Calculations on Ga$_2$Mg$_3$Se$_6$ (space group C2) with HSE yield a calculated least direct gap of 2.53 eV. With r²SCAN, we obtain for O$_3$Sr$_2$Y (space group Immm) a shear modulus of 72 GPa and a Young's modulus of 177 GPa. With r2SCAN+rVV10, we obtain for hexagonal CdSe an energy of formation of -0.73 eV/atom. In experiments on it, the formation enthalpy is -136.1 kJ/mol (298 K). Calculations on AgCuHgSiS4 (space group I-4) with r2SCAN+rVV10 yield a bulk modulus of 76 GPa. With r2SCAN+U, we obtain for Ti2VO4 (space group Fdd2) a free path beyond which half of the heat is carried at 300 K by the Boltzmann equation in r2SCAN+U of 40.4 nm and a share of the heat-carrying phonons' scattering that is by four-phonon collisions in r2SCAN+U at 300 K of 2.8 %. Calculations on Ag$_2$O$_{11}$Ta$_4$ (space group R$\bar{3}$c) with HSE yield a volume of 12.1 Å³/atom. Calculations on CLaMn (space group P4/nmm) with r2SCAN+rVV10, from the Fermi surface yield a mean plasma frequency of 3.19 eV. With HSE, we obtain for Gd$_2$O$_5$Si (space group C2/c) a calculated band gap of 6.30 eV. Measurements on Gd2O5Si (P21/c) find a band gap of 5.95 eV. Calculations on a (0001) slab of Ag$_3$NO$_3$Se (space group R3c) with r2SCAN+rVV10 (remark: may be polar) yield a surface energy of 0.81 J/m2. With HSE, we obtain for AsCuGeTe (space group R3m) a calculated band gap of 0.00 eV. With optB86b-vdW, we obtain for Cs2Te (space group Pnma) a volume of 48.7 Å³/atom. With strained cells' levels (r2SCAN, without spin-orbit coupling), we obtain for Al$_4$O$_{11}$Sc$_4$ (space group P1) an electrons' deformation potential of 1.1 eV.